Calculated properties

| crystal | symmetry | system | experimental value | method | remark | result |
|---|---|---|---|---|---|---|
| Fe<sub>2</sub>Co<sub>2</sub>Pd | R3m | - | - | PBEsol | - | largest spin moment on one atom 2.678 μB |
| Ta<sub>3</sub>AlC<sub>2</sub> MAX phase | - | -1% (0001) biaxial strain | - | PBE | - | strain normal to the (0001) plane 0.646 % |
| Y<sub>3</sub>Ge<sub>6</sub>N<sub>11</sub> | P4bm | - | - | PBE | doubtful: it includes the strain energy of another functional's geometry | formation energy -0.5 eV/atom |
| MnCo<sub>3</sub> | R-3m | -1.5% (0001) biaxial strain | - | MEAM (force field) | - | volume 11 Å³/atom |
| CoNi3O4 | P2/m | +1.5% uniaxial strain along [100] | - | PBEsol | - | volume 9 Å³/atom |
| Pd8In3Sn | P-6m2 | - | - | PBE | - | formation energy -0.5 eV/atom |
| cubic argentous oxide | - | - | highest zone-centre phonon = 540 cm⁻¹ (powder, 300 K, far-infrared absorption) | r2SCAN | without LO-TO splitting | highest zone-center phonon frequency 549 cm-1 |
| Na<sub>4</sub>FeO<sub>3</sub> | Cc | uniaxial strain ε = +2% along [001] | - | PBEsol | - | largest spin moment on one atom 3.022 μB; energy relative to the unstrained cell 1.045 meV/atom; uniaxial stress, positive in tension 1.117 GPa |
| Ga<sub>6</sub>N<sub>3</sub>P<sub>2</sub>As | P3m1 | -1.2% (0001) biaxial strain | - | PET-OMat-S (machine-learned potential) | - | energy relative to the unstrained cell 2.758 meV/atom; mean in-plane stress, positive in tension -2.284 GPa |
| Pd<sub>5</sub>PtGeSi<sub>2</sub> | Amm2 | - | - | BLYP | - | density of states within about 0.2 eV of the Fermi level 0.232 states/eV per atom |
| SiSe<sub>2</sub> (silicon(IV) selenide) | P3<sub>1</sub>21 | - | SiSe2 (Ibam): volume = 28.25 Å³/atom (diffraction) | PBE | - | volume 27 Å³/atom |
| SnGeN<sub>2</sub> | Ima2 | -2.25% (001) biaxial strain | - | PET-OMAD-S (machine-learned potential) | - | volume 13 Å³/atom |